Calculated properties

1. Ge2Sn3 (R3m): PET-OMAD-S (machine-learned potential) volume 29.8 Å³ per atom
2. double perovskite Ba2ScTaO6: PET-OMAD-S (machine-learned potential) shear modulus (Hill average) 94.52 GPa, Young's modulus (Hill average) 235.3 GPa, elastic constant C11 289.8 GPa, elastic constant C12 85.62 GPa, elastic constant C44 89.79 GPa, Poisson's ratio (Hill average) 0.245
3. Pt7 Te1 (Fm-3m, no. 225): DFT-PBEsol Poisson's ratio (Hill average) 0.439, longitudinal speed of sound in a polycrystal 3.829 km/s, transverse speed of sound in a polycrystal 1.265 km/s, elastic Debye temperature 170.7 K
4. Ba2NiGe (R3m): DFT-PBEsol volume 34.3 Å³ per atom
5. NbPt2 (P6/mmm), at 12 GPa: DFT-PBEsol computed band gap 0.00 eV
6. Bi1 In3 O16 Ta4 (P1, no. 1): DFT-PBEsol mean electronic relative permittivity 5.533, long-wavelength refractive index (mean over directions) 2.352
7. Au3 Mo1 (R-3m, no. 166): MACE-MPA-0 (machine-learned potential) volume 17.3 Å³ per atom
8. Ag1 Ir2 Sc3 (Cmmm, no. 65): DFT (r2SCAN) electron-phonon coupling constant λ 0.247, electrons' mean free path at 300 K 11.33 nm
9. tellurium dioxide (TeO2) (Fdd2, no. 43): PET-OMat-S (machine-learned potential) (remark: doubtful: it relaxed to a cell whose proportions differ from the given one's by over 8%) volume 16.7 Å³ per atom [measured: TeO2 (P41212): volume = 14.66 Å³/atom (diffraction)]
10. Ruddlesden-Popper Sr3Fe2O6 (I4/mmm), +3% shear strain between [001] and [110]: hybrid DFT (HSE06) (remark: not the ground state) net magnetic moment 0.91 μB per atom
11. Au3 Cu3 Hf3 Ti2 Zr1 (Cmm2, no. 35): DFT (r2SCAN) formation energy -0.34 eV per atom
12. As2OSeS (P1): rVV10 (remark: doubtful: the cell and its end members may not have kept one structure) energy of mixing from As2OS2 and As2OSe2 in the P1 structure 9.361 meV/atom
13. NbPd2Zn3 (P4mm): mBEEF density of states within about 0.2 eV of the Fermi level 0.466 states/eV per atom
14. hexagonal boron nitride, +1% strain along the [11-20] axis, no transverse cell relaxation: EV93 computed band gap 4.52 eV [measured: unstrained BN (hexagonal, P63/mmc): band gap = 6.4 eV (approximate)]
15. Co1 Ni1 Zr2 (P2_1/m, no. 11), +0.5% (001) biaxial strain: hybrid DFT (HSE06) volume 16.1 Å³ per atom
16. Mg2Cl3Br (Pmm2): r2SCAN+D3(BJ) (remark: doubtful) hole mass (harmonic mean over directions) 1.817 m_e
17. Ca3 K2 Rb2 Sb4 Sr1 (Fmm2, no. 42): DFT-PBEsol volume 40.0 Å³ per atom
18. Pb2 S3 Sr1 (P-3m1, no. 164): DFT-PBEsol hole mass (harmonic mean over directions) 0.270 m_e, shear modulus (Hill average) 32.06 GPa, Young's modulus (Hill average) 81.23 GPa, elastic constant C11 97.77 GPa, elastic constant C12 30.83 GPa
19. RuRh2In2Ga (I4/mmm): hybrid DFT (HSE06) computed band gap 0.00 eV
20. Be1 Te2 Zn1 (R3m, no. 160), (0001) in-plane biaxial strain of +4.5%, no out-of-plane cell relaxation: GLLB-SC computed smallest direct gap 2.410 eV
21. Br2 Ni1 Se6 (P-1, no. 2): PBE0 computed smallest direct gap 2.503 eV
22. rock-salt titanium carbide (Fm-3m, no. 225), uniaxial [110] strain of +0.5%: PET-OMat-S (machine-learned potential) lowest optical phonon at the zone centre (negative if imaginary) 460.2 cm⁻¹
23. Ge1 Pb4 Sn3 (Amm2, no. 38): HISS+SOC density of states within about 0.2 eV of the Fermi level 0.080 states/eV per atom
24. Cd2 Hg1 Se5 Zn2 (R3m, no. 160): DD-r2SCANH computed smallest direct gap 1.274 eV